Computed values

optB88-vdW run on calcite-type ZnCO3 finished: bulk modulus B0 = 125 GPa; vs lab value: bulk modulus 124 GPa
BEEF-vdW run on buetschliite (K2Ca(CO3)2) finished: bulk modulus B0 = 44 GPa; vs lab value: bulk modulus 46.9 GPa (single crystal, 295 K, single-crystal and powder synchrotron XRD in a diamond anvil cell)
DFT-PBEsol run on cubic CsPbCl3 finished: bulk modulus B0 = 25 GPa; vs lab value: bulk modulus 20.5 GPa (cubic perovskite, 323 K, adiabatic, from single-crystal constants, pulse ultrasonic elastic constants)
PBE0 run on CdSb [Pbca] finished: bulk modulus B0 = 46 GPa
r2SCAN0 run on Na3Li(SO4)2·6H2O [R3c] finished: bulk modulus B0 = 34 GPa
vdW-DF3-opt2 run on CeSn3 [Pm-3m] finished: bulk modulus B0 = 62 GPa; vs lab value: bulk modulus 55 GPa
DFT-PBE run on PbFeO(BO3) [Pnma] finished: bulk modulus B0 = 46 GPa
RPBE run on 3R-CuCrO2 finished: bulk modulus B0 = 139 GPa; vs lab value: bulk modulus 156 GPa (3-layer polytype, powder, synchrotron XRD in diamond anvil cell)